## rock-salt LaS (Fm-3m)
PET-MAD, Reuss's bound at 300 K, on a structure that the potential relaxed and DFT didn't results
K0: 85 GPa
experiment: bulk modulus = 89 GPa (powder, synchrotron X-ray diffraction in a diamond anvil cell)

## Mn2Mo3O8 (P63mc), on the r2SCAN+U structure
LC-ωPBE results
calculated Eg: 8.00 eV

## LaCu2 (P6/mmm)
vdW-DF-cx results
V/N: 20.0 Å3/atom
experiment: volume = 20.76 Å³/atom (diffraction)

## B2 AlRu (Pm-3m, cubic)
r²SCANh results
polycrystalline shear modulus G: 119 GPa
isotropic Young's modulus: 304 GPa
isotropic Poisson ratio ν: 0.280
C11: 360 GPa
C12: 165 GPa
C13: 165 GPa
experiment: shear modulus = 106 GPa (polycrystal, experimental column of Table 8), Young's modulus = 267 GPa (B2), Poisson's ratio = 0.28 (polycrystal, experimental column of Table 8)

## PdCrO₂ (palladium chromium oxide) (R-3m, rhombohedral)
AM05 results
C33: 540 GPa
C44: 52.8 GPa
C66: 53.6 GPa

## EuIrGe₃ (europium iridium germanide) (I4mm, tetragonal)
r²SCAN+rVV10 results
V/N: 19.4 Å3/atom

## BaV₆O₁₁ (barium vanadium oxide) (P6₃/mmc, hexagonal)
BLYP results
polycrystalline shear modulus G: 86.3 GPa
isotropic Young's modulus: 222 GPa
isotropic Poisson ratio ν: 0.284
C11: 317 GPa
C12: 138 GPa
C13: 103 GPa

## 2H-MoSe₂
GGA-PBE results
K0: 21 GPa
experiment: bulk modulus = 45.7 GPa

## CsCdAuS₂ (cesium cadmium gold sulfide) (Cmme, orthorhombic)
rev-vdW-DF2 results
calculated Eg: 2.07 eV
experiment: CsCdAuS2 (phase not stated): band gap = 3.0 eV

## KNb₃O₈ (potassium niobium oxide) (Cmcm, orthorhombic)
HSEsol results
lattice parameter a: 3.769 Å
unit cell dimension b: 21.208 Å
lattice parameter c: 8.868 Å
experiment: a = 3.799, b = 21.16, c = 8.903 Å (diffraction, on the paper's own axes)

## rock-salt EuTe
revPBE results
E_form: -1.69 eV per atom
experiment: formation enthalpy = -389.9 kJ/mol

## Dy₃Ga₅O₁₂ (dysprosium gallium oxide) (Ia-3d, cubic)
r²SCAN results
electronic dielectric constant: 3.85

## Tl3AsSe3 (R3m)
revPBE results
remark: it relaxed far from the starting structure
E_form: -0.32 eV per atom

## ZnSc2S4 (Fd-3m)
HSEsol results
lattice parameter a: 10.413 Å
experiment: a = 10.483 Å (spinel)

## SnF₄ (tin fluoride) (I4/mmm, tetragonal)
r²SCAN0 results
E_form: -2.68 eV per atom
experiment: formation enthalpy = -1188 kJ/mol (298.15 K)

## gamma'-MoC (P6₃/mmc, hexagonal)
vdW-DF3-opt2 results
K0: 345 GPa